DFT results

| Formula | Symmetry | System | Functional | Volume per atom [A^3/atom] | experiment |
|---|---|---|---|---|---|
| Y5Si2Sb2 | Cmce | - | r²SCAN | 26 | - |
| YMg2Ga4 | C2/c | - | r²SCAN | 20 | - |
| ZrAgKS3 | P2_1/m | - | r²SCAN | 24 | - |
| ZrSc4N5 | Immm | - | r²SCAN | 11 | - |
| double perovskite NbInBa2O6 | - | - | r²SCAN | 14 | - |
| CdBeSi2As4 | I-4 | - | HSE | 21 | - |
| CoCu2Sr2O2S2 | I4/mmm | - | r2SCAN+rVV10 | 15 | volume 15.68 Å³/atom (diffraction) |
| Bi2CoY6 | P-62m | nonmagnetic calculation | r²SCAN | 28 | - |
| VIn8Sc7Se16 | C2/m | - | HSEsol | 24 | - |
| Sn3BaO4 | P-3 | - | r²SCAN | 28 | - |
| ZrMg2 | I4/mmm | - | r²SCAN | 22 | - |
| Al2Ga2Pr | I4/mmm | - | r²SCAN | 20 | - |
| Zn2SrN2 | P-3m1 | - | HSE | 13 | - |
| LuRh3B2 | P6/mmm | - | r²SCAN | 13 | - |
| InCa | Pm-3m | - | r²SCAN | 28 | - |
| K3NO4 | Pnma | - | HSE | 16 | volume 15.38 Å³/atom (diffraction) |
| HfLi2F6 | P-31m | - | r²SCAN | 11 | volume 11.06 Å³/atom (293 K, diffraction) |
| ErMgAu | P-62m | - | r²SCAN | 22 | - |
| Al32Mg16Sc16F | Fmmm | nonmagnetic calculation | r²SCAN | 18 | - |
| rhombohedral Al4C3 | - | - | r2SCAN+D4 | 11 | volume 11.42 Å³/atom (diffraction) |
| In8SbP7 | F-43m | - | r²SCAN | 27 | - |
| La4Pt3Te | P63/mmc | - | r2SCAN+rVV10 | 29 | - |
| Cu3Th | Pmmn | - | r²SCAN | 17 | - |
| SnCu2Se2S | Cc | - | r2SCAN+rVV10 | 22 | - |